Calculated properties

CuTe2F (space group P21) by r2SCAN+rVV10 => formation energy per atom -0.66 eV/atom
AgBS2 (space group P-4m2) by HSEsol => calculated direct gap Eg^dir 2.22 eV, D_calc 4.83 g cm⁻³, ΔE vs. competing phases 93 meV per atom
cerium hexaboride (space group Pm-3m, #221) by PBE => elastic shear modulus 118.9 GPa, Young's modulus 289 GPa
dipotassium hexafluorozirconate (space group Fm-3m, #225) by HSE06 => formation energy per atom -3.48 eV/atom
Fe3O4 (space group Imma) by r2SCAN+U => energy change from FM to the most stable non-FM ordering -195 meV per magnetic atom
W4MoGaB2 (space group I4/mcm, #140) by r2SCAN => D_calc 14.91 g cm⁻³, ΔE vs. competing phases 64 meV per atom, cohesive energy (E_coh) 6.78 eV/atom, D(EF) 0.46 per eV per atom
SrCo5Ga6 (space group P6/mmm, #191) by r2SCAN => maximum local magnetic moment 1.87 Bohr magnetons, saturation magnetization 0.00 T, absolute DOS spin polarization at EF 0.0 %, energy change from FM to the most stable non-FM ordering -20 meV per magnetic atom
Sr14(O2)15 (space group P-1, #2) by an optimally tuned hybrid (PBE-based) => tuned short-range exact-exchange mixing parameter 36.7 %, Wannier spread Ω of the orbital used for tuning 1.89 Å²
K2LiAlH6 (space group R-3m) by PBE => mean atomic volume 12.5 Å³/atom
Eu4NiPt3 (space group Pmm2, #25) by r2SCAN => D_calc 10.84 g cm⁻³, cohesive energy (E_coh) 4.62 eV/atom, D(EF) 1.23 per eV per atom
Sc2Al4O9 (space group P-3c1) by r2SCAN => mean atomic volume 9.5 Å³/atom
iron monoxide (space group C2/c, #15) by HSE06 => total magnetic moment per atom 0.00 μB per atom
CrWN2 (space group Amm2, #38) by HSE06 => calculated bandgap 0.06 eV
Na2Mn3Cl8 (space group R-3m, #166) by r2SCAN+U (remark: the magnetic order is undecided) => total magnetic moment per atom 0.00 μB per atom
demicheleite-(I) (bismuth thioiodide) by rev-vdW-DF2 => D_calc 6.61 g cm⁻³; vs measured: density 6.87 g/cm³ (298 K, X-ray)
lanthanum oxide iodide (space group P4/nmm, #129) by HSE06 => calculated bandgap 4.58 eV; vs measured: optical gap 4.82 eV (powder, diffuse reflectance edge)
YZrO2N (space group P63cm, #185) by DD-r2SCANH with spin-orbit coupling => calculated bandgap 3.80 eV
AcCuNb2O7 (space group P2/m, #10) by HSE06 => calculated bandgap 2.45 eV
MnPdF6 (space group R-3, #148) by r2SCAN+U => total magnetic moment per atom 0.00 μB per atom
AcCdInO4 (space group P4/nmm) by r2SCAN => D_calc 7.61 g cm⁻³, ΔE vs. competing phases 265 meV per atom, cohesive energy (E_coh) 4.71 eV/atom, D(EF) 0.08 per eV per atom
Sr2FeO3Br (space group P4/nmm) by r2SCAN+U => D_calc 4.95 g cm⁻³, ΔE vs. competing phases -22 meV per atom
CdAl2SeS3 (space group R-3m, #166) by PBE => formation energy per atom -0.91 eV/atom
Pb2NiF6 (space group I4/mmm) by r2SCAN => D_calc 8.02 g cm⁻³, cohesive energy (E_coh) 4.19 eV/atom
ScMoI2Br4 (space group Pmma, #51) by r2SCAN+U+rVV10 => calculated direct gap Eg^dir 1.40 eV